Simulation summary

r²SCAN gives Sr<sub>3</sub>Mg<sub>2</sub>As<sub>4</sub> in C2/m, #12 a Sr–neighbour distance averaged over the 6 closest atoms of 3.252 Å.
PET-OMat-S+D3(BJ) (machine-learned potential) predicts that CsSiS3 in P-1 has a mean atomic volume of 27.5 Å³/atom.
PET-OMAD-S (machine-learned potential) gives K<sub>2</sub>MgSnTe<sub>4</sub> in I-42m, #121 a lowest zone-centre optic mode frequency (negative when imaginary) of 48.44 cm^-1.
r²SCAN gives Rh<sub>4</sub>Sn<sub>3</sub>Pb<sub>5</sub> in P-43m, #215 (remark: doubtful) an E<sub>mix</sub> (ref. RhSn<sub>2</sub> and RhPb<sub>2</sub>, both Fm-3m) of 24.72 meV per atom.
r²SCAN gives Ru<sub>6</sub>ZnSi in P4/mmm, #123 (on the lattice of Fe6ZnSi) an electronic DOS in a window of about ±0.2 eV centered on the Fermi energy of 0.924 states/eV per atom.
r²SCAN gives strontium gallate (SrGa<sub>2</sub>O<sub>4</sub>) in P2<sub>1</sub>/m, #11 (on the lattice of SrIn2O4) a calculated bandgap of 2.66 eV. Experiment gives unstrained SrGa2O4 (phase not stated) an optical gap of 4.7 eV (optical absorption).
SG4 gives LaAu<sub>4</sub>Ag<sub>2</sub> in I4/mmm, #139 an electronic DOS in a window of about ±0.2 eV centered on the Fermi energy of 0.545 states/eV per atom.
HISS gives ScRhCu<sub>4</sub> in F-43m, #216 (on the lattice of TiRhCu4) a calculated bandgap of 0.00 eV.
evGW0@PBEsol predicts that Cu3TaS3Te in R3m (+1.12% shear strain between [0001] and [1-100]) (remark: doubtful: the step to a band edge, which was taken from another method's bands, may not hold here) has a calculated min. direct gap of 3.132 eV.
PBEsol gives Na2Sc2SeTe3 in C2 (remark: without LO-TO splitting) an ω<sub>max</sub>(Γ) of 281 cm^-1.
LDA predicts that Cu2SnCl6 in R-3 has a mean atomic volume of 20.6 Å³/atom.
HSE06 gives stannite copper zinc germanium sulfide (-0.5% biaxial strain in the (001) plane) a lowest zone-centre optic mode frequency (negative when imaginary) of 81.98 cm^-1.
r²SCAN gives Ta2TiSi2C5 in P3m1 (-4.5% biaxial strain in the (11-20) plane, other dimensions held) an electronic DOS in a window of about ±0.2 eV centered on the Fermi energy of 0.263 states/eV per atom, an energy difference ΔE with respect to the unstrained lattice of 84.48 meV per atom and a direction-averaged in-plane stress σ<sub>ip</sub> (positive for tension) of -26.30 GPa.
PBEsol predicts that NbPtCu4 in F-43m (-0.8% biaxial strain in the (110) plane) has a lowest zone-centre optic mode frequency (negative when imaginary) of 100.3 cm^-1.
SevenNet-0 (machine-learned potential) predicts that MgCd2ZnTe4 in R3m has a lowest zone-centre optic mode frequency (negative when imaginary) of 24.58 cm^-1.
MACE-MPA-0 (machine-learned potential) gives PtF4 in Fdd2 a mean atomic volume of 14.1 Å³/atom. In the lab, it shows a volume of 12.71 Å³/atom (293 K, diffraction).
rVV10 gives HfSnSe<sub>2</sub>Te<sub>2</sub> in P-3m1, #164 (-3.6% uniaxial strain along [0001]) an electronic DOS in a window of about ±0.2 eV centered on the Fermi energy of 0.207 states/eV per atom, an energy difference ΔE with respect to the unstrained lattice of 4.337 meV per atom and a σ (uniaxial, tension positive) of -1.265 GPa.
HSE06 predicts that SnSi2 in I-4m2 (at 6 GPa) has a calculated min. direct gap of 0.748 eV.
HISS gives ordered Mg<sub>0.25</sub>Zn<sub>0.25</sub>Hg<sub>0.5</sub>S in Cm, #8 a m<sub>e</sub>* of 0.17 m_e.
r2SCAN+D3(BJ) predicts that ZrS2 in R-3m (at 2 GPa) has a mean atomic volume of 22.0 Å³/atom.
LAK gives MgRh<sub>2</sub>NiC in P4/mmm, #123 (-2.4% biaxial strain in the (110) plane, other dimensions held) an electronic DOS in a window of about ±0.2 eV centered on the Fermi energy of 0.230 states/eV per atom.
PBEsol predicts that AlPbP in P3m1, #156 has an electronic DOS in a window of about ±0.2 eV centered on the Fermi energy of 0.429 states/eV per atom.
r²SCAN gives ScTi5W2Zn4 in I4/mmm a lowest zone-centre optic mode frequency (negative when imaginary) of 81.92 cm^-1.
SevenNet-l3i5 (machine-learned potential) predicts that HfSn<sub>2</sub>GeO<sub>8</sub> in Cmm2, #35 has a mean atomic volume of 11.9 Å³/atom.
HSE06 gives ordered Sc<sub>0.4</sub>In<sub>0.2</sub>Ga<sub>0.4</sub>N in C2/m, #12 a calculated bandgap of 3.16 eV.
GW (G0W0@HSE06) predicts that ordered ZrSi<sub>0.5</sub>Ge<sub>0.5</sub>O<sub>4</sub> in I-4m2, #119 (-1% biaxial strain in the (110) plane) has a calculated min. direct gap of 7.636 eV.
LDA gives FePd<sub>3</sub> in I4/mmm, #139 (remark: doubtful: it includes the strain energy of another functional's geometry) a formation energy from the elements of 0.00 eV per atom. In experiments on FePd3 (Pm-3m), the formation enthalpy is -63.99 kJ/mol, or -0.1658 eV/atom (high-temperature direct synthesis calorimetry).
HSE06 gives ordered MgSe<sub>0.5</sub>Te<sub>0.5</sub> in P4/mmm, #123 a m<sub>e</sub>* of 0.24 m_e.
r²SCAN gives KCe<sub>2</sub>FeO<sub>6</sub> in R-3, #148 a single-crystal elastic constant C44 of 23.15 GPa, a largest local magnetic moment (spin contribution) of 3.884 μB, a Hill-averaged Poisson ratio of 0.279, an isotropic aggregate V<sub>P</sub> of 4.762 km s⁻¹, a transverse sound velocity v<sub>t</sub> of the polycrystalline aggregate of 2.636 km s⁻¹ and an elastic-constant Debye temperature T<sub>D</sub> of 351.4 K.
r²SCAN predicts that Ba<sub>2</sub>Zn<sub>3</sub> in Immm, #71 has an electronic DOS in a window of about ±0.2 eV centered on the Fermi energy of 0.613 states/eV per atom, an unscreened plasma energy averaged over polarisation directions of 3.284 eV and a directionally averaged resistivity–mean free path product of 23.10 10⁻¹⁶ Ω m².
rVV10 gives Cu<sub>2</sub>SnBr<sub>6</sub> in R-3, #148 a lowest zone-centre optic mode frequency (negative when imaginary) of 46.09 cm^-1.
r²SCAN predicts that CaFeOS in Cmc2<sub>1</sub>, #36 (on the lattice of CaCoOS) has a calculated bandgap of 0.62 eV. In experiments on unstrained CaFeOS (polar hexagonal layered, CaZnOS type, P63mc), the band gap is 1.43 eV (powder, diffuse reflectance UV-visible spectroscopy).